First-principles data

With GGA-PBEsol, we obtain for CrTiNbN3 (space group P-3m1) (+3.6% uniaxial strain along [0001]) an avg. transverse strain ε_T of -1.133 %.
With revPBE, we obtain for VPd₃Ni₂SiGe₂ (space group Pm) (+2.4% (001) biaxial strain, out-of-plane dimension fixed) an electronic density of states near the Fermi level (within about 0.2 eV) of 0.660 states/eV per atom, a spin polarization near E_F of -7.52 % and a highest spin moment of any atom of 1.544 μB.
Calculations on a sheet of NiO2 with PW91 yield a lowest optical phonon frequency at Γ (imaginary shown as negative) of 481.0 cm⁻¹.
Calculations on ordered Sn₀.₂₅Si₀.₇₅O₂ (space group P3m1) (at the lattice parameters of GeSi₃O₈) with GGA-PBEsol yield a mean nearest-neighbor separation of 1.590 Å and a mean bond length between the Sn site and its 4 nearest neighbours of 1.831 Å.
Calculations on YFe₅ (space group P6/mmm) (under biaxial strain of -3% in the (0001) plane) with GGA-PBE yield a calculated band gap E_g of 0.00 eV.
Calculations on BeCd4Se2Te3 (space group Cm) with PET-OMAD-S+D3(BJ) (machine-learned potential) yield a volume of 27.9 Å^3/atom.
With DFT-LDA, we obtain for chalcopyrite ZnGeAs₂ (uniaxial [001] strain of +0.5%) a lowest optical phonon frequency at Γ (imaginary shown as negative) of 68.21 cm⁻¹.
With MACE-MPA-0 (machine-learned potential), we obtain for beta-SiC (under biaxial strain of +1% in the (001) plane) a volume of 10.7 Å^3/atom. Experiment gives unstrained SiC (F-43m) a volume of 10.35 Å³/atom (diffraction).
Calculations on LiTl₃Ga₃Bi (space group P4mm) with GGA-PBEsol yield a volume of 23.4 Å^3/atom.
With PET-OMat-S (machine-learned potential), we obtain for Nb₂CrCo₃ (space group P6₃/mmc) a compression modulus of 201 GPa.
With SCAN, we obtain for TlAuBi₂ (space group P4/mmm) an electronic density of states near the Fermi level (within about 0.2 eV) of 0.479 states/eV per atom.
Calculations on ZrSiO4 (space group Ima2) (at 3 GPa) with GGA-PBE yield an electron effective mass m* of 0.75 m_e.
Calculations on InScS₃ (space group P6₃/mmc) with DFT-LDA yield a volume of 22.1 Å^3/atom.
Calculations on CdZn₆O₇ (space group C2/m) with DFT-LDA yield a volume of 9.7 Å^3/atom.
Calculations on Cd2Hg2S3Se (space group Pmm2) with MS2 yield an electron effective mass m* of 0.05 m_e.
Calculations on HfPtSi (space group Pnma) (+1.5% (001) biaxial strain, out-of-plane dimension fixed) with PET-OMat-S+D3(BJ) (machine-learned potential) yield a lowest optical phonon frequency at Γ (imaginary shown as negative) of 77.16 cm⁻¹.
Calculations on CuAl2-type Mo₂B (under biaxial strain of -1% in the (001) plane) with DFT-LDA yield an electronic density of states near the Fermi level (within about 0.2 eV) of 0.684 states/eV per atom.
Calculations on KCrP₂O₇ (space group C2) with GGA-PBE (remark: doubtful) yield an electron effective mass m* of 2.56 m_e.
Calculations on Ag₃AuCl₄ (space group I4/mmm) with GFN1-xTB (tight binding) (remark: doubtful: it relaxed to a cell whose proportions differ from the given one's by over 8%) yield a compression modulus of 65 GPa.
With GGA-PBEsol, we obtain for SnGeSeS₃ (space group P1) a lattice constant a of 5.685 Å, a unit-cell parameter b of 5.787 Å, a lattice parameter c of 6.229 Å, a density ρ of 3.861 g cm⁻³ and a mean nearest-neighbor separation of 2.286 Å.
Calculations on Mg3CuO4 (space group Pm-3m) with DFT-LDA yield an electronic density of states near the Fermi level (within about 0.2 eV) of 0.170 states/eV per atom.
With GGA-PBE, we obtain for NaLaHf₂O₆ (space group P4/mmm) (remark: doubtful) a hole conductivity effective mass (directional harmonic mean) of 1.648 m_e.
Calculations on Zn₃SeTe₂ (space group C222) with GGA-PBEsol yield a density ρ of 5.676 g cm⁻³, a mean nearest-neighbor separation of 2.518 Å, a lattice constant a of 5.921 Å, a unit-cell parameter b of 17.73 Å and a lattice parameter c of 5.912 Å.
With r²SCAN, we obtain for Ba₂ScNbO₆ (space group Pmm2) (+2.4% (010) biaxial strain, out-of-plane dimension fixed) a calculated smallest direct gap of 2.022 eV.
Calculations on PdNiSi₂ (space group P2₁/m) (under biaxial strain of +1.5% in the (001) plane) with PW91 yield a volume of 14.0 Å^3/atom.
With GFN1-xTB (tight binding), we obtain for a sheet of NbWS₂Se₂ (in-plane strain: -0.75%, biaxial) an electronic density of states near the Fermi level (within about 0.2 eV) of 0.721 states/eV per atom, an E_strain of 0.851 meV per atom and an average in-plane stress σ_2D (+ tensile, − compressive) of -0.722 N/m.
Calculations on Si₂GeO₆ (space group C222) (+2% (010) biaxial strain, out-of-plane dimension fixed) with GGA-PBEsol (remark: doubtful) yield a hole conductivity effective mass (directional harmonic mean) of 2.882 m_e.
Calculations on Ni₄Zn (space group R3̄m) (uniaxial [0001] strain of -1.6%) with MACE-MPA-0 (machine-learned potential) yield a volume of 11.3 Å^3/atom.
With r²SCAN, we obtain for MnTe (space group Fm3̄m) (remark: not the ground state; without LO-TO splitting) a top zone-centre optical mode of 116 cm⁻¹. Experiment gives MnTe (F-43m) a highest zone-centre phonon of 190 cm⁻¹ (film, 17 K, Raman scattering).
With rev-vdW-DF2, we obtain for Ta₂Si₃C₃Sn₂ (space group R3m) a volume of 15.3 Å^3/atom.
Calculations on NbMo₃S₈ (space group P6̄m2) (under biaxial strain of -1.5% in the (0001) plane) with GFN1-xTB (tight binding) (remark: doubtful: it relaxed to a cell whose proportions differ from the given one's by over 8%) yield an electronic density of states near the Fermi level (within about 0.4 eV) of 0.223 states/eV per atom, an E_strain of 4.365 meV per atom and a mean biaxial stress (tension positive) of -2.836 GPa.
With PBE+D3(BJ), we obtain for MoSSe (space group P6₃mc) (uniaxial [11̄00] strain of -0.8%) a lowest optical phonon frequency at Γ (imaginary shown as negative) of 33.69 cm⁻¹.